Simulation summary

| Compound | Symmetry | Theory | Volume [Å³/atom] | experimental value |
|---|---|---|---|---|
| RbCsTe | No. 129 | GGA-PBE | 52.2 | - |
| AlAsO4 | P3121 | r²SCAN | 13.7 | volume 13.61 Å³/atom (173 K, diffraction) |
| AgSbSBr2 | Cmcm | optB86b-vdW | 25.4 | - |
| BiTlSe₂ | No. 227 | r²SCAN+rVV10 | 29.2 | - |
| BiAg₂SbSe₄ | No. 74 | r²SCAN+rVV10 | 23.9 | - |
| PaON | F-43m | r²SCAN+rVV10 | 13.0 | - |
| Zr₂BaLiF₁₁ | No. 12 | r²SCAN | 15.8 | Zr2BaLiF11 (I4/m): volume 12.59 Å³/atom (293 K, diffraction) |
| NaCs₂As₇ | No. 4 | r²SCAN+rVV10 | 32.9 | NaCs2As7 (P21/c): volume 32.60 Å³/atom (200 K, diffraction) |
| LuBiB₂O₆ | No. 4 | r²SCAN | 11.9 | - |
| ZrTeO4 | P2/c | r²SCAN | 14.6 | - |
| SnCu₂Sr₂Se₄ | No. 166 | r²SCAN | 24.7 | - |
| V₂CoO₄ spinel | - | r²SCAN | 10.4 | - |